Formula	Symmetry	System	Method	Remark	Result	expt.
Np1 O5 Se1	P21/m, No. 11	free-standing 2D crystal, 2 layers	HSE06+D3(BJ)	-	largest atomic spin magnetic moment 0.809 Bohr magnetons	-
Cd1 Mg2 Mn1 S2 Te2	Cm, No. 8	-	DFT-LDA	-	largest atomic spin magnetic moment 4.448 Bohr magnetons	-
nickel metasilicate (NiSiO3)	C2/c, No. 15	-	PBEsol+SOC	-	largest atomic spin magnetic moment 1.610 Bohr magnetons; largest absolute orbital contribution to an atom's magnetic moment 0.152 Bohr magnetons	-
ScGe2TaO8	I-4m2	neutral Ge vacancy (site 1 of 2), 24-atom cell	HLE17	doubtful: differences from other cells or methods may come from unequal k-meshes, smearings or other settings	largest atomic spin magnetic moment 0.769 Bohr magnetons	-
CdI2-type cobalt(II) bromide	-	-	r2SCAN meta-GGA	-	largest atomic spin magnetic moment 2.605 Bohr magnetons	ordered moment = 2.86 μB (for Co, 4.2 K)
CmO2(111)	Fm-3m, No. 225	9.3 Å film	PBEsol+SOC	-	largest atomic spin magnetic moment 5.706 Bohr magnetons; largest absolute orbital contribution to an atom's magnetic moment 0.583 Bohr magnetons	-
orthorhombic beryllium silicon nitride	-	point defect Mo(Si), 1 in 8	DFT (PBEsol)	doubtful: the result may have an error that comes from the set-up or the analysis	largest atomic spin magnetic moment 1.021 Bohr magnetons	-
CmCl3	P63/m	(10-10) surface, 12.7 Å film	PBEsol+U	-	largest atomic spin magnetic moment 6.761 Bohr magnetons	-
K1 O3 Pd1 Sm1(100)	C2/m, No. 12	6.3 Å film	PBEsol+SOC	-	largest atomic spin magnetic moment 5.057 Bohr magnetons; largest absolute orbital contribution to an atom's magnetic moment 1.753 Bohr magnetons	-
Cr3 Fe1 Mn2 O8	R-3m, No. 166	-	vdW-DF-cx	-	largest atomic spin magnetic moment 4.213 Bohr magnetons	-
Cl6 Mn1 Rh1	C2, No. 5	free-standing 2D crystal, 1 layer	r2SCAN+rVV10	-	largest atomic spin magnetic moment 3.846 Bohr magnetons	-
Ag5 Bi2 O6	P-31m, No. 162	point defect Mn(Ag) (3-fold site), 1 in 15	DFT (PBEsol)	doubtful: two programs disagree under PBEsol	largest atomic spin magnetic moment 2.072 Bohr magnetons	-
RbFeMo2O8	P-3	-	PBEsol+SOC	not the ground state	largest atomic spin magnetic moment 3.969 Bohr magnetons; largest absolute orbital contribution to an atom's magnetic moment 0.014 Bohr magnetons	ordered moment = 3.9 μB (for Fe, 2 K, neutron diffraction)
In2MnHfTiS6	C2	-	HSE06 hybrid DFT	-	largest atomic spin magnetic moment 4.448 Bohr magnetons	-
gadolinium pyrogermanate (Gd2Ge2O7)	P1, No. 1	-	r2SCAN meta-GGA	-	largest atomic spin magnetic moment 6.934 Bohr magnetons	-
CsCo3O6	C2/m	(100) surface, 9.4 Å film	r2SCAN meta-GGA	-	largest atomic spin magnetic moment 0.647 Bohr magnetons	-